Calculated properties

| Compound | Space group | System | experiment | Functional | Volume [Å3/atom] |
|---|---|---|---|---|---|
| monoclinic Ta$_{3}$NbC$_{4}$ | #12 | - | - | PET-OMat-S (machine-learned potential) | 11.3 |
| orthorhombic Al$_{2}$In$_{2}$BiAs$_{2}$Sb | #25 | -3% uniaxial deformation along [010] | - | PET-OMat-S (machine-learned potential) | 30.1 |
| cubic FeMn | #221 | - | - | PBEsol | 10.7 |
| monoclinic W$_{4}$GeSi$_{7}$ | #6 | - | - | MACE-MPA-0 (machine-learned potential) | 13.7 |
| CsCl-type AlRu | - | - | volume 13.39 Å³/atom (diffraction) | PBE | 13.5 |
| Nb6SiAs | Pm-3 | - | - | MACE-MPA-0 (machine-learned potential) | 17.0 |
| Nb6CoCu | Pm-3 | - | - | PBEsol | 16.0 |
| FeNi5 | P-3m1 | - | - | PET-OMat-S (machine-learned potential) | 10.9 |